Simulation summary

compound	symmetry	case	functional	result	experimental value
MgSe	P63/m	-	r²SCAN+rVV10	heat of formation -1.4 eV/atom	MgSe (phase not stated): formation enthalpy -272.9 kJ/mol
Ba6F26Mg7	Immm	-	r²SCAN shifted to the HSE06 gap	long-wavelength index of refraction 1.49; clamped-ion dielectric permittivity ε(∞) 2.22; real part of the complex refractive index at 589 nm 1.50; birefringence Δn at long wavelengths 0.005; birefringence at a wavelength of 589 nm 0.005; Abbe value 100	-
Al5Co2Ti	I4/mmm	-	r2SCAN meta-GGA	volumetric mass density 4.62 g/cm^3	-
BaEuO6Zr2	P4/mmm	-	HSE06 hybrid DFT	theoretical band gap 2.4 eV	-
AmCu2La3O10Ra2	Amm2	-	r²SCAN+U	modulus of the Cu atomic spin moment with SO coupling 0.59 Bohr magnetons; modulus of the Am atomic spin moment with SO coupling 5.13 Bohr magnetons; total spin moment M_spin with spin–orbit coupling (SOC) 3.82 μB per formula unit	-
ordered Ca3BiAs0.5P0.5	P2_1/c	-	r²SCAN+rVV10	average QTAIM atomic volume of Ca 16.4 Å³; average QTAIM atomic volume of Bi 65.0 Å³; average QTAIM atomic volume of As 45.3 Å³; average QTAIM atomic volume of P 42.5 Å³	-
Ca2GaPd2Zn	Ibam	-	r2SCAN meta-GGA	volume-normalized absorption cross section of a small nanosphere in water (400–700 nm) 35 μm²/μm³; volume-normalized absorption cross section of a small nanosphere in water (700–1350 nm) 2.9 μm²/μm³	-
Ga4Ni2Zn	R-3m	-	r2SCAN meta-GGA	nearest-neighbour bond length d(Ni–Ga) 2.39 Å; nearest-neighbour bond length d(Ni–Zn) 2.40 Å	-
MgNiRh2	P4/mmm	-	r2SCAN meta-GGA	3d orbital population per Ni atom (occupied states) 8.7; barycentre of the filled part of the Ni 3d band referenced to the Fermi energy -2.09 eV; 4d orbital population per Rh atom (occupied states) 8.6; barycentre of the filled part of the Rh 4d band referenced to the Fermi energy -2.35 eV	-
FePtSbO6	P-31c	-	r²SCAN+U	shear modulus μ 94.1 GPa; tensile modulus 243 GPa; Poisson's ratio 0.29; volumetric mass density 7.86 g/cm^3; K 183 GPa; A^U 0.58	-
C18H12MnN2O4	P-1	-	r²SCAN+rVV10	me* 7.90 m0	-
N3YZr2	P-3m1	-	r2SCAN meta-GGA	electric field gradient Vzz at Y -3.06 ×10²¹ V/m²; electric field gradient asymmetry η at the yttrium nucleus 0.00; electric field gradient Vzz at Zr 0.56 ×10²¹ V/m²; electric field gradient asymmetry η at the zirconium nucleus 0.00; Zr quadrupolar coupling constant CQ (absolute value) 2.39 MHz; highest ν_NQR(Zr) 0.716 MHz	-
Ag3Ca2Sn2	C2/m	tin-119 Mössbauer spectra	r2SCAN meta-GGA	isomer shift at Sn nuclei (CaSnO3 or SnO2 standard) 1.98 mm/s; ΔEQ(Sn) -1.38 mm/s; electric field gradient Vzz at Sn 14.8 ×10²¹ V/m²; electric field gradient asymmetry η at the tin nucleus 0.87	-
BiIrSb	P2_1/c	-	r2SCAN meta-GGA	average QTAIM atomic volume of Ir 22.6 Å³; average QTAIM atomic volume of Bi 26.5 Å³; average QTAIM atomic volume of Sb 23.2 Å³	-
AlCs2O12Pu3	R-3m	-	r²SCAN shifted to the HSE06 gap	refractive index at 589 nm (E ⊥ c) 2.41; refractive index along the c axis at 589 nm 2.22	-
BaLu2O4	Cmcm	-	r2SCAN meta-GGA	electron effective mass along the a axis 0.34 m0; electron effective mass along b 0.65 m0; electron effective mass along c 1.1 m0	-
As4Ca2Pd3Ti	P-4m2	-	r2SCAN meta-GGA	3d orbital population per Ti atom (occupied states) 2.9; barycentre of the filled part of the Ti 3d band referenced to the Fermi energy -2.06 eV; 4d orbital population per Pd atom (occupied states) 9.3; barycentre of the filled part of the Pd 4d band referenced to the Fermi energy -3.56 eV; 4s orbital population per As atom (occupied states) 1.7; barycentre of the filled part of the As 4s band referenced to the Fermi energy -11.55 eV	-
Mg(HSeO3)2·4H2O	C2/c	-	r²SCAN+rVV10 shifted to the HSE06 gap	direct-transition absorption onset at α = 1 × 10⁴ cm⁻¹ 6.54 eV; theoretical energy difference ΔE (absorption onset minus band gap) 0.02 eV; direct-transition absorption onset at α = 10 × 10⁴ cm⁻¹ 6.61 eV; absorption coefficient at 589 nm from direct transitions 0.00 per μm; ideal PCE at 0.5 μm absorber thickness (direct transitions only) 0.0 %	-
Ag2Cl4Pb	C2/m	-	HSE06 hybrid DFT	theoretical Eg (direct) 4.05 eV; theoretical Eg (with SOC) 3.60 eV; theoretical direct band gap with SOC 3.76 eV	-
FeSn (iron monostannide)	C2/m	-	r2SCAN meta-GGA	theoretical Eg (with SOC) 0.00 eV	FeSn (P6/mmm): band gap 0 eV (metallic, no gap)
LiBi(CO3)2	R-3	-	r²SCAN shifted to the HSE06 gap with spin–orbit coupling	long-wavelength index of refraction 1.96; clamped-ion dielectric permittivity ε(∞) 3.84; real part of the complex refractive index at 589 nm 2.02; birefringence Δn at long wavelengths 0.247; birefringence at a wavelength of 589 nm 0.271; Abbe value 21	-
Ba2Ca3SrTe6	C2/m	-	r²SCAN+rVV10	E(VB) − E(VB−1) 0.00 eV	-
BiP2S3Y6	C2/m	-	r2SCAN meta-GGA	average partial charge on yttrium by Bader partitioning 1.77 e; average partial charge on bismuth by Bader partitioning -1.67 e; average partial charge on phosphorus by Bader partitioning -2.06 e; average partial charge on sulfur by Bader partitioning -1.62 e	-
Cs2GeS3	C2/m	-	r²SCAN+rVV10	electric field gradient Vzz at Ge -9.38 ×10²¹ V/m²; electric field gradient asymmetry η at the germanium nucleus 0.83; Ge quadrupolar coupling constant CQ (absolute value) 44.5 MHz; highest ν_NQR(Ge) 6.98 MHz	-
AcBaCrO4	I4mm	-	r²SCAN+U	modulus of the Cr atomic spin moment with SO coupling 2.39 Bohr magnetons	-
1212-type CaCu2O7Sr2Tl	-	-	r2SCAN meta-GGA	6s-projected local density of states at the Fermi level per eV per thallium atom 0.006; 6p-projected local density of states at the Fermi level per eV per thallium atom 0.006; 4d-projected local density of states at the Fermi level per eV per strontium atom 0.006; 3d-projected local density of states at the Fermi level per eV per calcium atom 0.004; 3d-projected local density of states at the Fermi level per eV per copper atom 0.38; 2p-projected local density of states at the Fermi level per eV per oxygen atom 0.13	-
CeFe2Br8	C2/m	-	r²SCAN+U+rVV10	VB1–VB2 splitting in the spin channel of the VBM 0.00 eV	-
Ba3CuSb2O9	Cc	-	r²SCAN+U	heat of formation -2.3 eV/atom	-
BaI8Rb3Tl3	R-3m	-	r²SCAN+rVV10	atomic volume 48 Å³ per atom	-
YCu2As2	P-3m1	-	r2SCAN meta-GGA	theoretical band gap 0.0 eV	-
Gd2YNiPt2Sn3	Amm2	-	r2SCAN meta-GGA	5p-projected local density of states at the Fermi level per eV per tin atom 0.16	-
Ba2Sr6MnTi7O22	Cmm2	-	r²SCAN+U shifted to the HSE06 gap	long-wavelength index of refraction 2.30; clamped-ion dielectric permittivity ε(∞) 5.29; real part of the complex refractive index at 589 nm 2.60; birefringence Δn at long wavelengths 0.200; birefringence at a wavelength of 589 nm 0.598; direct-transition absorption onset at α = 1 × 10⁴ cm⁻¹ 2.26 eV	-